[PBEsol] K2O (#225): volume per atom = 21.3 Å³/atom [measured: volume = 22.22 Å³/atom (diffraction)]
[r²SCAN+D3(BJ)] ordered AlP0.5As0.5 (#160), +1% biaxial strain parallel to (0001): volume per atom = 21.8 Å³/atom
[r²SCAN] AgZn2GaS4 (#31): volume per atom = 20.5 Å³/atom
[PET-OMat-S (machine-learned potential)] Nb3AlN4 (#187): volume per atom = 10.6 Å³/atom
[EAM (force field)] CoAgCu6 (#123): volume per atom = 12.6 Å³/atom
[SevenNet-l3i5 (machine-learned potential)] Cd6S5Te (P3m1): volume per atom = 27.7 Å³/atom
[PET-MAD-S 1.6 (machine-learned potential)] wurtzite MgSe (#186): volume per atom = 26.4 Å³/atom
[GFN1-xTB (tight binding)] PdNi3Si4 (#6), -1% uniaxial deformation along [001] (remark: doubtful: it relaxed to a cell whose proportions differ from the given one's by over 8%): volume per atom = 14.3 Å³/atom
[PBE] ordered GaAs0.75Sb0.25 (#38): volume per atom = 25.5 Å³/atom
[SevenNet-0 (machine-learned potential)] RhCoAl2 (#225): volume per atom = 12.7 Å³/atom
[MACE-MPA-0 (machine-learned potential)] VNbCN (#160), -1.6% biaxial strain parallel to (0001): volume per atom = 9.9 Å³/atom
[PET-OMAD-S (machine-learned potential)] Hf5Zr2C7 (C2/m), -3% biaxial strain in the (100) plane: volume per atom = 11.9 Å³/atom